Calculations on Li3Sr3Ni4N4 (lithium strontium nickel nitride) (space group Immm) with DFT-r2SCAN (remark: the magnetic order is undecided) yield a magnetic moment per atom of 0.00 μ_B/atom. With DFT-PBE, we obtain for B6C6Sc5 (space group P-31m) a density ρ of 3.82 g/cc, a ΔE vs. competing phases of 59 meV atom⁻¹, an atomization energy per atom of 6.72 eV/atom and a density of states at the Fermi energy of 0.23 per eV per atom. With DFT-r2SCAN, we obtain for Na2Ta3W6H11 (sodium tantalum tungsten hydride) (space group Imm2) a V/N of 10.4 Å³/atom. Calculations on GeMg2O6Te (space group R-3) with r2SCAN+rVV10 yield a magnetic moment per atom of 0.00 μ_B/atom. With DFT-r2SCAN, we obtain for LuNi4C (lutetium nickel carbide) (space group P6/mmm) (remark: the magnetic order is undecided) a largest atomic magnetic moment of 0.09 μB, a magnetization of 0.05 T, an absolute value of the spin polarization at E_F of 4 % and a min(E_non-FM) − E_FM of 1 meV per magnetic atom. With DFT-r2SCAN, we obtain for Eu2YAgSe4 (europium yttrium silver selenide) (space group I4/mmm) a V/N of 26.6 Å³/atom. In the lab, K2Te (Fm-3m) shows a density of 2.51 g/cm³ (fluorite, X-ray) and a cohesive energy of 2.52 eV per atom (heats of formation). Calculations on K2Te (space group Fm-3m) with DFT-PBE yield a density ρ of 2.45 g/cc and an atomization energy per atom of 2.42 eV/atom. Calculations on KLaO4 (space group I-42d) with DFT-HSE06 yield a theoretical min. direct gap of 5.42 eV. Calculations on FeIrO4 (iron iridium oxide) (space group Cmmm) with DFT-r2SCAN yield a largest atomic magnetic moment of 3.72 μB, a magnetization of 0.58 T, an absolute value of the spin polarization at E_F of 29 % and a min(E_non-FM) − E_FM of 5.2 meV per magnetic atom. With DFT-r2SCAN, we obtain for Rb2SnI4Cl2 (space group I4/mmm) a theoretical min. direct gap of 0.90 eV. Calculations on LiCa2Ga (space group Fm-3m) with DFT-r2SCAN yield a formation energy per atom of -0.31 eV/atom. When CsMnI3 (P63/mmc) is measured, the ordered moment is 3.7 μB (powder, for Mn, neutron diffraction). Calculations on CsMnI3 (cesium manganese triiodide) (space group P6_3/mmc) with r2SCAN+U yield a largest atomic magnetic moment of 4.62 μB, a magnetization of 0.00 T and a min(E_non-FM) − E_FM of -18 meV per magnetic atom.